DFT results

Q: What does rSCAN give for InLuN2 (P3m1)?
A: The theoretical bandgap energy is 1.2 eV.

Q: What does GGA-PBE give for Ag5CuSn2 (Pm) (+1% biaxial strain parallel to (001))?
A: The lattice parameter a is 5.185 angstrom, the unit-cell parameter b is 4.843 angstrom, the c-axis length is 5.942 angstrom, the ρ is 9.351 g/cm³, the avg. NN distance rNN is 2.907 angstrom and the smallest first-neighbour distance of silver is 2.874 angstrom.

Q: What does SCAN give for wurtzite Si0.5Ge0.5 (P63mc)?
A: The theoretical direct gap Eg,dir is 0.803 eV.

Task: estimate the PET-OMat-S (machine-learned potential) result for Sn2GeTe3 (P-3m1) (+3.6% shear strain between [1-100] and [0001]).
Answer: strain energy per atom 5.224 meV/atom and shearing stress (τ) 1.523 GPa

Task: estimate the GGA-PBEsol result for CoNi6PtSi8 (Pm) (external pressure of 5 GPa).
Answer: theoretical bandgap energy 0.0 eV

Q: What does GGA-PBE give for 15R-SZn (-2% biaxial strain parallel to (0001))?
A: The electron effective mass m* is 0.17 m_e.
As measured, unstrained SZn (phase not stated) has an electron mass of 0.28 m_e (300 K).

Task: estimate the PET-MAD-S 1.6 (machine-learned potential) result for MgSO4 (Cmcm).
Answer: volume 11 Å3/atom
Measurements on it find a volume of 11.03 Å³/atom (300 K, diffraction).

Q: What does r2SCAN meta-GGA give for 6H-CSi (P63mc)?
A: The relative energy vs. the P3m1 polymorph is -0.09 meV/atom.

Task: estimate the r2SCAN meta-GGA result for InO4SrV (I4mm) (remark: doubtful: the cells may be in different spin or electronic states, so their differences needn't come from the stated change).
Answer: volume 13 Å3/atom

Task: estimate the HSE06@PBE result for GeSi2O6 (C222) (-0.5% biaxial strain in the (001) plane).
Answer: theoretical bandgap energy 6.7 eV

Task: estimate the GGA-PBEsol result for BPt3 (Pnma) (in the Ni3B lattice).
Answer: theoretical bandgap energy 0.0 eV

Q: What does PET-OMat-S (machine-learned potential) give for KNbO3 (Amm2) (+1% biaxial strain in the (100) plane)?
A: The strain energy per atom is 0.996 meV/atom and the half-trace of the in-plane stress tensor (compression negative) is 1.082 GPa.